DFT results

PET-OMat-S (machine-learned potential) predicts that L12 MnNi₃ (No. 221) has an average volume per atom of 11.2 Å3/atom. In experiments on it, the volume is 11.60 Å³/atom (diffraction).

PBEsol gives perovskite SrGeO₃ an average volume per atom of 11.0 Å3/atom. In the lab, SrGeO3 (C2/c) shows a volume of 15.91 Å³/atom (293 K, diffraction).

HSE06 gives BaSrCa₄SeTe₅ (No. 12) ((2+2) SL) an average volume per atom of 34.0 Å3/atom.

PBEsol predicts that In2AlPBi2 (I-4m2) has an average volume per atom of 31.2 Å3/atom.